With r2SCAN meta-GGA, we obtain for LiBaAs in P-6m2, #187 (remark: doubtful; without LO-TO splitting) a highest phonon wavenumber at q = 0 (without LO–TO splitting) of 338 cm^-1.
Calculations on TiSi4C5 in R3m, #160 with SevenNet-l3i5+D3(BJ) (machine-learned potential) (remark: without LO-TO splitting) yield a highest phonon wavenumber at q = 0 (without LO–TO splitting) of 846 cm^-1.
Calculations on Zn2SeTe in R3m, #160 (+1% strain applied along the [0001] axis) with Stillinger-Weber (force field) (remark: without LO-TO splitting) yield a highest phonon wavenumber at q = 0 (without LO–TO splitting) of 313 cm^-1.
Calculations on GaBNP in P3m1, #156 (under an applied pressure of 15 GPa) with DFT (PBE) (remark: without LO-TO splitting) yield a highest phonon wavenumber at q = 0 (without LO–TO splitting) of 938 cm^-1.
With MACE-MPA-0+D3(BJ) (machine-learned potential), we obtain for LaScO3 (lanthanum scandium oxide) in I4/mcm, #140 (remark: without LO-TO splitting) a highest phonon wavenumber at q = 0 (without LO–TO splitting) of 729 cm^-1.
Calculations on IrCo2Ni in P4/mmm, #123 (under an applied pressure of 4 GPa) with DFT (PBE) (remark: without LO-TO splitting) yield a highest phonon wavenumber at q = 0 (without LO–TO splitting) of 248 cm^-1.
Calculations on Sc5AlN6 in C2/m with PET-OMat-S (machine-learned potential) (remark: without LO-TO splitting) yield a highest phonon wavenumber at q = 0 (without LO–TO splitting) of 681 cm^-1.
Calculations on CaMn2Ga2 in I4/mmm, #139 with MACE-MPA-0 (machine-learned potential) (remark: without LO-TO splitting) yield a highest phonon wavenumber at q = 0 (without LO–TO splitting) of 210 cm^-1.
With DFT (PBEsol), we obtain for collapsed tetragonal LaFe2As2 in I4/mmm (remark: without LO-TO splitting) a highest phonon wavenumber at q = 0 (without LO–TO splitting) of 329 cm^-1.
With MACE-MPA-0+D3(BJ) (machine-learned potential), we obtain for BaMgTi2O6 in Pmm2, #25 (remark: without LO-TO splitting) a highest phonon wavenumber at q = 0 (without LO–TO splitting) of 742 cm^-1.
Calculations on InGa3TeSe3 in P3m1, #156 ((0001) in-plane biaxial strain of +1.5%, no out-of-plane cell relaxation) with r²SCAN+rVV10 (remark: without LO-TO splitting) yield a highest phonon wavenumber at q = 0 (without LO–TO splitting) of 291 cm^-1.
Calculations on Zn2SnGeO6 in R3 with rigid-ion Morse (force field) (remark: without LO-TO splitting) yield a highest phonon wavenumber at q = 0 (without LO–TO splitting) of 842 cm^-1.
Calculations on MgAl4GeN6 in Cm, #8 with PET-OMAD-S (machine-learned potential) (remark: without LO-TO splitting) yield a highest phonon wavenumber at q = 0 (without LO–TO splitting) of 775 cm^-1.
With MACE-MPA-0 (machine-learned potential), we obtain for Ga4P2AsSb in R3m (remark: without LO-TO splitting) a highest phonon wavenumber at q = 0 (without LO–TO splitting) of 350 cm^-1.
With DFT (PBE), we obtain for TaNb2Sb3 in Cm, #8 (remark: without LO-TO splitting) a highest phonon wavenumber at q = 0 (without LO–TO splitting) of 230 cm^-1.
With PET-OMat-S+D3(BJ) (machine-learned potential), we obtain for Cd4Se3Te in P3m1, #156 (+1.5% strain applied along the [0001] axis) (remark: without LO-TO splitting) a highest phonon wavenumber at q = 0 (without LO–TO splitting) of 192 cm^-1.
Calculations on SrHfP2 in R-3m, #166 with DFT (PBEsol) (remark: without LO-TO splitting) yield a highest phonon wavenumber at q = 0 (without LO–TO splitting) of 326 cm^-1.
In experiments on LiBr (Fm-3m), the highest zone-centre phonon is 171 cm⁻¹ (film, 295 K, far-infrared transmission minimum). With DFT (PBE), we obtain for wurtzite lithium bromide in P63mc, #186 (remark: without LO-TO splitting) a highest phonon wavenumber at q = 0 (without LO–TO splitting) of 331 cm^-1.
Calculations on W5S6Se4 in Cm with GFN1-xTB (tight binding) (remark: without LO-TO splitting) yield a highest phonon wavenumber at q = 0 (without LO–TO splitting) of 427 cm^-1.
Calculations on In2GaNAs2 in P3m1, #156 with DFT (PBE) (remark: without LO-TO splitting) yield a highest phonon wavenumber at q = 0 (without LO–TO splitting) of 557 cm^-1.
Calculations on LaAuO2 in P-6m2, #187 with SevenNet-0 (machine-learned potential) (remark: doubtful: it relaxed to a cell whose proportions differ from the given one's by over 8%; without LO-TO splitting) yield a highest phonon wavenumber at q = 0 (without LO–TO splitting) of 321 cm^-1.
With DFT (PBE), we obtain for ScInN2 in R-3m, #166 (remark: without LO-TO splitting) a highest phonon wavenumber at q = 0 (without LO–TO splitting) of 559 cm^-1.
As measured, unstrained GaSb (zinc blende, F-43m) has a highest zone-centre phonon of 225.6 cm⁻¹ (Raman scattering). Calculations on GaSb (gallium(III) antimonide) in I-4m2, #119 (-1.5% strain applied along the [110] axis) with RPBE (remark: without LO-TO splitting) yield a highest phonon wavenumber at q = 0 (without LO–TO splitting) of 127 cm^-1.
With MACE-MPA-0 (machine-learned potential), we obtain for NaTl-type LiZn (remark: without LO-TO splitting) a highest phonon wavenumber at q = 0 (without LO–TO splitting) of 386 cm^-1.